Simulation summary

Formula; Space group; Case; lab value; Functional; Remark; Result
Cs₂Na₃LiAs₂; Pm; K replacing Na (next to 3 As, 1 Li and 2 Na), 1 in every 12 substituted; -; HSE; -; "calculated widest gap near the Fermi level 0.875 eV; calculated gap between filled and empty levels 0.875 eV"
In3Al2AsSb4; C2; neutral Sb vacancy (next to 2 Al and 2 In), 30-atom cell; -; HSE; -; "calculated widest gap near the Fermi level 0.577 eV; calculated gap between filled and empty levels 0.000 eV"
Sr3Al3Ge2SbO14; P321; Sc substituting for Sr, 1 in 6; -; r²SCAN; -; "calculated widest gap near the Fermi level 2.579 eV; calculated gap between filled and empty levels 0.664 eV"
MgCd₅Se₂Te₄; P3m1; -; -; DSH; -; "calculated widest gap near the Fermi level 1.682 eV; calculated gap between filled and empty levels 1.682 eV"
tetragonal PbTiO₃; P4mm; vanadium replacing Ti, 25% V substitution; -; evGW0@r2SCAN; -; "calculated widest gap near the Fermi level 2.049 eV; calculated gap between filled and empty levels 2.049 eV"
NaIn2GaF6; Fm-3m; -; -; DD-RSH-CAM; -; "calculated widest gap near the Fermi level 5.286 eV; calculated gap between filled and empty levels 5.286 eV"
Hg₇BiO₈; P1; middle dopant pair; -; r²SCAN; -; "calculated widest gap near the Fermi level 0.776 eV; calculated gap between filled and empty levels 0.776 eV"
Ag₂CdSiSSe₃; Cm; Sb replacing Cd, 1 in every 4 substituted; -; HSE; doubtful: a missing or small moment may come from starting with too little spin, or none; "calculated widest gap near the Fermi level 0.940 eV; net spin moment of the cell 0.000 μB; largest spin moment on one atom 0.000 μB"
Ga2SeS; -; sheet; -; vdW-DF2; -; "calculated widest gap near the Fermi level 2.040 eV; calculated gap between filled and empty levels 2.040 eV"
MgCdZn₆Se₈; P-4m2; neutral missing Zn atom (site 1 of 2), 32-atom host supercell; -; r²SCAN; doubtful: the moment doesn't fit the electron count, so bands are partly filled on this k-mesh; "calculated widest gap near the Fermi level 1.787 eV; calculated gap between filled and empty levels 0.000 eV"
Li₂TaBiO₆; R3; -; -; GGA-PBEsol; -; "calculated widest gap near the Fermi level 1.655 eV; calculated gap between filled and empty levels 1.655 eV"
MgAg₂GeS₄; Pmn2₁; -; -; revTPSS; -; "calculated widest gap near the Fermi level 1.250 eV; calculated gap between filled and empty levels 1.250 eV"
SnGe₃O₈; C2; Sb replacing Ge (site 2 of 2), 1 in every 6 substituted; -; r2SCAN0; doubtful; calculated widest gap near the Fermi level 2.581 eV
PbTi₂SnO₆; Amm2; neutral native Sn interstitial, 30-atom host supercell; -; HSE; -; "calculated widest gap near the Fermi level 0.842 eV; calculated gap between filled and empty levels 0.802 eV"
Sr2Sb2O2S3; C2/m; -; Sr2Sb2O2S3 (P21/c): band gap = 2.44 eV (powder, diffuse reflectance); HSE; -; "calculated widest gap near the Fermi level 1.665 eV; calculated gap between filled and empty levels 1.665 eV"
Y3CuGeS7; P63; -; band gap = 2.12 eV (hexagonal, approximate); DD-RSH-CAM; -; "calculated widest gap near the Fermi level 3.235 eV; calculated gap between filled and empty levels 3.235 eV"
β-MgMoO₄; -; Ru replacing Mg (site 1 of 2), 1 in every 4 substituted; undoped MgMoO4 (C2/m): band gap = 4.97 eV (single crystal, optical absorption edge); r2SCAN0; doubtful; calculated widest gap near the Fermi level 3.544 eV
3R-InSe; -; -; band gap = 1.25 eV (γ, single crystal, 298 K, PL peak energy, exfoliated multilayer flake about 20 nm thick, photoluminescence); HSEsol; -; "calculated widest gap near the Fermi level 0.633 eV; calculated gap between filled and empty levels 0.633 eV"
LaCu₂BiO₂Se₂; P4mm; -; -; B1WC; -; "calculated widest gap near the Fermi level 1.032 eV; calculated gap between filled and empty levels 1.032 eV"
pyrite PtN₂; -; -; -; SCAN+rVV10; -; "calculated widest gap near the Fermi level 1.788 eV; calculated gap between filled and empty levels 1.788 eV"
HfSnS₂Se₂; C2/m; -; -; rVV10; doubtful: it relaxed to a cell whose proportions differ from the given one's by over 8%; "calculated widest gap near the Fermi level 0.504 eV; calculated gap between filled and empty levels 0.504 eV"
rhombohedral Zn₂GeO₄; -; Cu replacing Zn (site 1 of 2), 1 in every 12 substituted; undoped Zn2GeO4 (R-3): band gap = 4.68 eV; HSE; -; "calculated widest gap near the Fermi level 3.529 eV; calculated gap between filled and empty levels 3.529 eV; net spin moment of the cell 1 μB; largest spin moment on one atom 0.789 μB"
KCuH2; I-42d; Mg substituting for Cu, 1 in 8; -; HSE; -; "calculated widest gap near the Fermi level 2.771 eV; calculated gap between filled and empty levels 0.000 eV; largest spin moment on one atom 0.026 μB"
scheelite-type YVO₄; -; H replacing O, 6.25% H substitution; undoped YVO4 (zircon, I41/amd): band gap = 3.8 eV (single crystal, optical absorption and reflectance); BEEF-vdW; doubtful; calculated widest gap near the Fermi level 2.441 eV
Zn7S4Se3; Cm; neutral S vacancy (site 1 of 4), 28-atom cell; -; GGA-PBEsol; -; "calculated widest gap near the Fermi level 1.766 eV; calculated gap between filled and empty levels 1.766 eV"
SrSnO₃; Imma; -; SrSnO3 (Pnma): band gap = 3.9 eV (powder, 295 K, UV-Vis-NIR reflectance); TPSS; -; "calculated widest gap near the Fermi level 1.902 eV; calculated gap between filled and empty levels 1.902 eV"
WMoSTe3; P3m1; -; -; HSE; -; "calculated widest gap near the Fermi level 0.245 eV; calculated gap between filled and empty levels 0.245 eV"
In₂Ga₂SSe₃; P1; neutral missing Se atom (site 4 of 6), 32-atom host supercell; -; HSE06+D3(BJ); -; "calculated widest gap near the Fermi level 1.182 eV; calculated gap between filled and empty levels 1.182 eV"
Mg₂Zn₂Se₃Te; Cm; neutral missing Te atom, 32-atom host supercell; -; DD-r2SCANH; -; "calculated widest gap near the Fermi level 2.882 eV; calculated gap between filled and empty levels 2.882 eV"
NaTlCdTe2; C2/m; neutral Li interstitial, 30-atom cell; -; SOGGA; -; "calculated widest gap near the Fermi level 1.055 eV; calculated gap between filled and empty levels 0.000 eV"
CaVF₄; I4₁md; Cl replacing F (next to 1 Ca and 2 V), 1 in every 16 substituted; -; RS-DDH; -; "calculated widest gap near the Fermi level 5.465 eV; calculated gap between filled and empty levels 5.465 eV; net spin moment of the cell 12 μB; largest spin moment on one atom 2.482 μB"
ilmenite-type CuVO3; R-3; Ir substituting for Cu, 1 in 8; -; HSE; doubtful: the cell isn't fully relaxed; "calculated widest gap near the Fermi level 0.933 eV; calculated gap between filled and empty levels 0.933 eV; net spin moment of the cell 2 μB; largest spin moment on one atom 1.343 μB"